DFT results

hybrid DFT (HSE06) gives CsY2AsS2 (P-3m1) a theoretical smallest direct gap of 2.26 eV. hybrid DFT (HSE06) predicts that Sr2HgWO6 (P21/c) has a theoretical smallest direct gap of 3.37 eV. hybrid DFT (HSE06) predicts that CuMnSeI (Pmm2) has a theoretical smallest direct gap of 2.68 eV. As measured, AgCuS (room-temperature orthorhombic (beta), Cmc21) has a band gap of 0.9 eV (optical diffuse reflectance). DFT (PBE) gives copper silver sulfide (Pnma) a theoretical smallest direct gap of 0.52 eV. hybrid DFT (HSE06) predicts that Li5GeN3 (C2/m) has a theoretical smallest direct gap of 3.82 eV. hybrid DFT (HSE06) gives PtBr2 (C2/m) a theoretical smallest direct gap of 2.44 eV. hybrid DFT (HSE06) predicts that SrBiO2I (I4mm) has a theoretical smallest direct gap of 3.30 eV. hybrid DFT (HSE06) predicts that NaMoSi2O6 (C2/c) has a theoretical smallest direct gap of 4.01 eV and a calculated density of 4.00 g/cm³.